Calculated properties

With r2SCAN+SOC, we obtain for Au2 Ga1 Mg1 (space group P63/mmc, #194) (remark: doubtful: it includes the strain energy of another functional's geometry) a formation energy per atom of -0.46 eV/atom. Calculations on Ag2 Mg1 Pt5 (space group I4/mmm, #139) with r2SCAN yield a computed band gap of 0.00 eV. With PBEsol, we obtain for a vanadium atom occupying a Mo lattice site in Hf1 Mo1 N2 (space group P-6m2, #187) (25% V) a DOS near EF (about ±0.4 eV) of 0.440 states/eV per atom. Calculations on As2 Ga3 In1 Sb2 (space group Fmm2, #42) with PET-MAD-S 1.6 (machine-learned potential) yield a G_VRH of 31.29 GPa, a modulus of elasticity (Hill average) of 78.47 GPa, a highest Gamma-point phonon wavenumber of the calculated cell of 237.9 cm-1, an E_mix (ref. Ga2AsSb and In2AsSb, both P-4m2) of 10.48 meV per atom, an isotropic Poisson ratio (VRH) of 0.254 and a Vickers hardness (empirical model) of 4.725 GPa. Calculations on a neutral vacant Sn site (VSn) (site 6 of 6) in Cd1 O8 Sn6 Zn1 (space group Pm, #6) (32-atom cell, from the pure elements) with rVV10 yield an E_f of 2.24 eV. Calculations on Al1 As4 Ga4 Sb1(11-20) surface (space group R3m, #160) (6.1 Å film) with optPBE-vdW yield an IP of 5.17 eV. With r2SCAN, we obtain for Ag2 Ge1 S3 (space group Cm, #8) a volume per atom of 22.2 Å^3/atom. Experimentally, Ag2 Ge1 S3 (Cmc21) has a volume of 22.06 Å³/atom (diffraction). Calculations on Al1 As1 Ga1 Sb1(11-20) surface (space group R3m, #160) (8.4 Å film) with r2SCAN+D4 yield an EA of 4.02 eV. With rVV10, we obtain for a neutral Pt-on-Hf antisite (next to 6 S) in Hf2PtS4Se2 (space group P3m1) (36-atom cell, from the pure elements) an E_f of 4.57 eV. With SG4, we obtain for an Ag atom occupying a Nb lattice site (AgNb) (7-fold site) in Nb5 Se4 (space group I4/m, #87) (1 in 15) a DOS near EF (about ±0.4 eV) of 0.474 states/eV per atom. Calculations on As substituting for P in Y2Pd6P3 (space group P31m) (1 in 9) with PBEsol yield a DOS near EF (about ±0.4 eV) of 0.418 states/eV per atom. With HSE06, we obtain for a 2D sheet of Co1 Te1 (space group P4/nmm, #129) (1 layer) a computed band gap of 0.00 eV. With MEAM (force field), we obtain for PdCu3 (space group P63/mmc) a volume per atom of 12.0 Å^3/atom. Experiment gives PdCu3 (P4/mmm) a volume of 12.50 Å³/atom (diffraction). With rVV10, we obtain for Cr substituting for Mn in Mn2GeBr6 (space group C2/m) (1 in 8) (remark: doubtful: it relaxed to a cell whose proportions differ from the given one's by over 8%) a substitution energy of 0.56 eV. With optB88-vdW, we obtain for a neutral vacant Sn site (VSn) (site 3 of 3) in S3 Se1 Sn4 Te4 (space group Cm, #8) (48-atom cell) a DOS near EF (about ±0.4 eV) of 0.375 states/eV per atom. With HSE06, we obtain for Ga1 O4 Ta1(001) surface (space group C2/m, #12) (12.8 Å film) a mean NN distance of 1.881 Å, a film thickness (nucleus to nucleus) of 11.14 Å and a minimum interatomic distance of 1.789 Å. Calculations on In1 Pt9 Ta2 (space group P4/mmm, #123) with r2SCAN yield a DOS near EF (about ±0.4 eV) of 0.610 states/eV per atom. Calculations on a film with its surfaces parallel to the (10-10) planes of Co1 Ga3 Zr2 (about 9 Å thick (on the ordered crystal's own axes), with Sn for the outermost Ga) with r2SCAN yield a workfunction of 3.76 eV. With r2SCAN, we obtain for Cu1 O1 S1 Sc1(100) surface (space group P4/nmm, #129) (14.4 Å film) (remark: doubtful: the cells may differ in a second way, such as a distortion that only some of them made, so their differences needn't come from the stated change) an IP of 4.21 eV. With PBEsol+DMFT, we obtain for a Ga atom occupying a Mn lattice site (GaMn) in Br4 Cd1 Mn1 (space group R-3m, #166) (1 in 4) a maximum PM-phase persistent d-shell moment of 4.870 Bohr magnetons and a maximum equal-time d-shell moment of 4.883 Bohr magnetons. With PET-MAD-S 1.6+D3(BJ) (machine-learned potential), we obtain for Sn substituting for Ga in Al3GaSb3As (space group R3m) (1 in 4) a substitution energy of 0.57 eV. With r2SCAN, we obtain for LaAuAsH (space group P3m1) (remark: doubtful: it includes the strain energy of another functional's geometry) a formation energy per atom of -0.91 eV/atom. With r2SCAN, we obtain for Co2 Ir1 Pt1(11-20) surface (space group R-3m, #166) (6.6 Å film) a workfunction of 4.67 eV. With r2SCAN+SOC, we obtain for a neutral vacant Zr site (VZr) (site 2 of 3) in C7 Nb1 Zr6 (space group R-3m, #166) (42-atom cell, from the pure elements) (remark: doubtful: it includes the strain energy of another functional's geometry) an E_f of 8.31 eV.